DFT results

PBE+D3(BJ) predicts that WMoS2Se2 (P-6m2) (-2% strain applied along the [1-100] axis) (remark: without LO-TO splitting) has a highest-frequency Γ mode without LO–TO splitting of 428 cm⁻¹.
PET-OMat-S (machine-learned potential) gives CsCl-type TiRu (at a pressure of 4.5 GPa) (remark: without LO-TO splitting) a highest-frequency Γ mode without LO–TO splitting of 226 cm⁻¹.
PET-OMat-S (machine-learned potential) gives MoWCo4 (F-43m) (remark: without LO-TO splitting) a highest-frequency Γ mode without LO–TO splitting of 394 cm⁻¹.
DFT-PBEsol gives LuScTa2O8 (P2) (remark: without LO-TO splitting) a highest-frequency Γ mode without LO–TO splitting of 816 cm⁻¹.
DFT-PBE gives ZrO2 (P42/nmc) (-1% equibiaxial strain in (001)) (remark: without LO-TO splitting) a highest-frequency Γ mode without LO–TO splitting of 642 cm⁻¹. In the lab, unstrained ZrO2 (tetragonal, P42/nmc) shows a highest zone-centre phonon of 648 cm⁻¹ (powder, Raman spectroscopy).
PET-OMAD-S (machine-learned potential) gives SrHf2W2S6 (P4/mmm) (remark: without LO-TO splitting) a highest-frequency Γ mode without LO–TO splitting of 397 cm⁻¹.
DFT-PBE gives ordered Hf0.5Ti0.5O2 (Pc) (remark: without LO-TO splitting) a highest-frequency Γ mode without LO–TO splitting of 758 cm⁻¹.
DFT-PBEsol predicts that scheelite-type YVO4 (remark: without LO-TO splitting) has a highest-frequency Γ mode without LO–TO splitting of 829 cm⁻¹. Experiment gives it a highest zone-centre phonon of 828 cm⁻¹ (Raman scattering).
MACE-MPA-0+D3(BJ) (machine-learned potential) gives AuCu7O4 (P2/m) (remark: doubtful: it relaxed to a cell whose proportions differ from the given one's by over 8%; without LO-TO splitting) a highest-frequency Γ mode without LO–TO splitting of 626 cm⁻¹.
rev-vdW-DF2 gives MgSnO3 (R3m) (remark: without LO-TO splitting) a highest-frequency Γ mode without LO–TO splitting of 693 cm⁻¹.
DFT-PBE gives AlAs (remark: without LO-TO splitting) a highest-frequency Γ mode without LO–TO splitting of 346 cm⁻¹. When it is measured, the highest zone-centre phonon is 363 cm⁻¹ (zinc blende, Raman).
DFT-PBEsol predicts that Hf2GeSiSe2 (P-4m2) (remark: without LO-TO splitting) has a highest-frequency Γ mode without LO–TO splitting of 312 cm⁻¹.
PET-MAD-S 1.6+D3(BJ) (machine-learned potential) gives Cd3Hg2S3Se2 (R3m) (-1% equibiaxial strain in (0001)) (remark: without LO-TO splitting) a highest-frequency Γ mode without LO–TO splitting of 292 cm⁻¹.
SevenNet-l3i5 (machine-learned potential) gives Cu6PbGa (Pmm2) (remark: without LO-TO splitting) a highest-frequency Γ mode without LO–TO splitting of 228 cm⁻¹.
DFT-PBEsol predicts that CoNiTe2 (P-3m1) (+1% strain applied along the [0001] axis) (remark: without LO-TO splitting) has a highest-frequency Γ mode without LO–TO splitting of 195 cm⁻¹.
MACE-MPA-0+D3(BJ) (machine-learned potential) gives PbGeCO (P3m1) (remark: without LO-TO splitting) a highest-frequency Γ mode without LO–TO splitting of 502 cm⁻¹.
DFT-PBE gives CaCd2As2 (P-3m1) (-1% equibiaxial strain in (0001)) (remark: without LO-TO splitting) a highest-frequency Γ mode without LO–TO splitting of 181 cm⁻¹.
PET-OMat-S (machine-learned potential) predicts that Hg2CuP (Cmcm) (remark: doubtful: it relaxed to a cell whose proportions differ from the given one's by over 8%; without LO-TO splitting) has a highest-frequency Γ mode without LO–TO splitting of 319 cm⁻¹.
PET-OMat-S (machine-learned potential) predicts that ZrSn3S8 (R-3m) (+1.6% strain applied along the [0001] axis) (remark: without LO-TO splitting) has a highest-frequency Γ mode without LO–TO splitting of 312 cm⁻¹.
DFT-PBEsol predicts that RbCdBr3 (P63mc) (remark: without LO-TO splitting) has a highest-frequency Γ mode without LO–TO splitting of 186 cm⁻¹.
DFT-PBE gives HfN (Fm-3m) (at the lattice parameters of TiN) (remark: without LO-TO splitting) a highest-frequency Γ mode without LO–TO splitting of 699 cm⁻¹.
DFT-PBE gives Hg2SnF6 (P-31m) (remark: without LO-TO splitting) a highest-frequency Γ mode without LO–TO splitting of 297 cm⁻¹.
optB88-vdW predicts that rutile SnO2 (P42/mnm) (remark: without LO-TO splitting) has a highest-frequency Γ mode without LO–TO splitting of 715 cm⁻¹. As measured, it has a highest zone-centre phonon of 776 cm⁻¹ (rutile, single crystal, B2g, Raman).
DFT-PBEsol gives bütschliite K2CaC2O6 (remark: without LO-TO splitting) a highest-frequency Γ mode without LO–TO splitting of 1419 cm⁻¹. In experiments on it, the highest zone-centre phonon is 1401 cm⁻¹ (Raman spectroscopy).
PW91 predicts that rock-salt VN (Fm-3m) (remark: without LO-TO splitting) has a highest-frequency Γ mode without LO–TO splitting of 362 cm⁻¹.
DFT-PBEsol gives LiSbSe2 (Cm) (remark: without LO-TO splitting) a highest-frequency Γ mode without LO–TO splitting of 210 cm⁻¹.
SevenNet-l3i5 (machine-learned potential) predicts that In7P4As2Sb (Cm) (remark: without LO-TO splitting) has a highest-frequency Γ mode without LO–TO splitting of 320 cm⁻¹.
DFT-PBE gives ordered Sn0.2Si0.8C (I-4m2) (-0.75% equibiaxial strain in (001)) (remark: without LO-TO splitting) a highest-frequency Γ mode without LO–TO splitting of 873 cm⁻¹.
GFN1-xTB (tight binding) predicts that Ge3Si5 (Pmm2) (remark: without LO-TO splitting) has a highest-frequency Γ mode without LO–TO splitting of 440 cm⁻¹.
DFT-PBEsol gives ordered CdS0.5Te0.5 (P3m1) (+1.5% equibiaxial strain in (0001)) (remark: without LO-TO splitting) a highest-frequency Γ mode without LO–TO splitting of 256 cm⁻¹.
PBE+D3 gives trigonal Te (P3121) (-0.8% biaxial strain in the (0001) plane) (remark: without LO-TO splitting) a highest-frequency Γ mode without LO–TO splitting of 131 cm⁻¹. In the lab, unstrained Te (P3221) shows a highest zone-centre phonon of 141 cm⁻¹ (Raman at room temperature).
MACE-MPA-0+D3(BJ) (machine-learned potential) predicts that ordered In0.5Ga0.5Se (R3m) (remark: without LO-TO splitting) has a highest-frequency Γ mode without LO–TO splitting of 258 cm⁻¹.